## SrCaHf2O6 [Fm-3m], on the lattice of SrCaTi2O6
PBEsol results
calculated band-gap energy: 3.81 eV

## monoclinic SnSiO$_{4}$ [C2], +1% [001] uniaxial strain
PBE results
calculated band-gap energy: 2.56 eV

## MgZn2S3 [Cc]
HSE06@PBE results
calculated band-gap energy: 3.88 eV

## 2H delafossite copper indium oxide, +0.8% equibiaxial strain in (11$\bar{2}$0)
LDA results
remark: doubtful: the gap is so narrow that the bands may be crossed or inverted
calculated band-gap energy: 0.13 eV

## Ge3Si13 [Pm], +1.5% biaxial strain in the (001) plane, other dimensions held
PBE results
calculated band-gap energy: 0.57 eV

## tetragonal tungstic oxide [P4/nmm], +2% [110] uniaxial strain
GW (G0W0 from PBE) results
calculated band-gap energy: 1.05 eV
experimental value: unstrained WO3 (P21/c): band gap = 2.7 eV

## indium(III) phosphide (InP), -3% [110] uniaxial strain
HSE06 results
calculated band-gap energy: 1.13 eV
experimental value: unstrained InP (sphalerite, F-43m): band gap = 1.35 eV (at Γ)

## ZnGeN2 [P3m1], +2.4% uniaxial strain along [11-20], other dimensions held
B3LYP results
remark: doubtful: the step to a band edge, which was taken from another method's bands, may not hold here
calculated band-gap energy: 0.51 eV
experimental value: unstrained ZnGeN2 (Pna21): band gap = 3.42 eV (powder)

## trigonal SiGe [P3m1], P = 4 GPa
PBE results
calculated band-gap energy: 0.27 eV
experimental value: Si0.5Ge0.5 (alloy, amorphous): optical gap = 1.45 eV (film, hydrogenated a-Si,Ge:H, about 50 at.% Ge, glow discharge, Tauc plot)

## trigonal Co$_{2}$Ag [P$\bar{3}$m1]
LDA (VWN) results
calculated band-gap energy: 0.00 eV

## monoclinic GeMgO$_{2}$ [P2$_{1}$/m]
r2SCAN results
calculated band-gap energy: 2.80 eV

## orthorhombic In$_{2}$GaAs$_{3}$ [Imm2]
r2SCAN results
calculated band-gap energy: 0.24 eV

## cubic perovskite lanthanum orthoferrite, P = 2.5 GPa
r2SCAN results
calculated band-gap energy: 0.00 eV

## trigonal NiPd [P$\bar{3}$m1], -0.5% [11$\bar{2}$0] uniaxial strain
PBE results
calculated band-gap energy: 0.00 eV

## tetragonal Pb$_{3}$ZrTi$_{2}$O$_{9}$ [P4mm], +2.25% equibiaxial strain in (001)
B3LYP results
calculated band-gap energy: 3.34 eV

## boron nitride (BN), 2D sheet, ε$_{biax}$ = +1% in plane
rev-vdW-DF2 results
calculated band-gap energy: 4.31 eV

## rock-salt gallium(III) phosphide [Fm$\bar{3}$m]
RPBE results
calculated band-gap energy: 0.00 eV
experimental value: GaP (F-43m): band gap = 2.26 eV (300 K)

## rhombohedral Al$_{2}$InGaO$_{6}$ [R3], P = 6 GPa
r2SCAN+rVV10 results
calculated band-gap energy: 4.18 eV

## MoWS$_{4}$, 2D sheet
rSCAN results
calculated band-gap energy: 1.91 eV

## orthorhombic Ga$_{2}$AlN$_{3}$ [Immm], -2% [100] uniaxial strain
TASK results
calculated band-gap energy: 2.57 eV
experimental value: Ga2AlN3 (alloy, P63mc): band gap = 4.09 eV (film, photoluminescence peak)

## rock-salt rubidium chloride, P = 6 GPa
HSE06@PBE results
calculated band-gap energy: 6.97 eV
experimental value: RbCl (NaCl type, Fm-3m) at ambient pressure: band gap = 8.2 eV

## rhombohedral Li$_{2}$TaNbO$_{6}$ [R3]
HSE06@PBE results
calculated band-gap energy: 5.44 eV

## rhombohedral Fe$_{3}$Co$_{4}$ [R$\bar{3}$m]
r2SCAN+rVV10 results
calculated band-gap energy: 0.00 eV

## InGaS$_{2}$, 2D sheet, in the unit cell of InGaSe$_{2}$
HSE06@PBE results
calculated band-gap energy: 2.00 eV

## Al4P3As [Amm2]
PBE0 results
calculated band-gap energy: 2.72 eV

## orthorhombic CuZnTe$_{2}$ [Pmc2$_{1}$]
HSE06 results
calculated band-gap energy: 0.00 eV

## cubic TiPd$_{2}$Hg [Fm$\bar{3}$m], in the unit cell of TiPd$_{2}$Zn
optB88-vdW results
calculated band-gap energy: 0.00 eV

## orthorhombic tungsten tetraboride (WB$_{4}$) [Immm], in the unit cell of CrB$_{4}$
PBEsol results
calculated band-gap energy: 0.00 eV

## rhombohedral La$_{2}$ScAlO$_{6}$ [R$\bar{3}$]
rSCAN results
calculated band-gap energy: 4.90 eV

## cubic BAl$_{3}$N$_{4}$ [P$\bar{4}$3m]
HSE06 results
calculated band-gap energy: 4.65 eV

## C40 tungsten silicide, -1% equibiaxial strain in (11$\bar{2}$0)
LDA results
calculated band-gap energy: 0.00 eV
experimental value: WSi2 (hexagonal, P6222): band gap = 0.4 eV (film, resistivity vs temperature)

## orthorhombic AgH$_{2}$OCl [Cmcm]
PBEsol results
calculated band-gap energy: 1.61 eV